- orthorhombic AlGa2N3 (space group Imm2): DFT-LDA calculated Eg^dir 2.290 eV; vs experimental value: AlGa2N3 (alloy, P63mc): band gap = 4.09 eV (film, photoluminescence peak)
- orthorhombic GeAs2S2Te2 (space group Imm2): r2SCAN meta-GGA unit-cell parameter a 5.427 Å, lattice constant b 5.726 Å, unit cell dimension c 11.38 Å, crystal density 5.089 g/cm³, avg. NN distance rNN 2.423 Å, shortest Ge–X distance (X in the first shell) 2.226 Å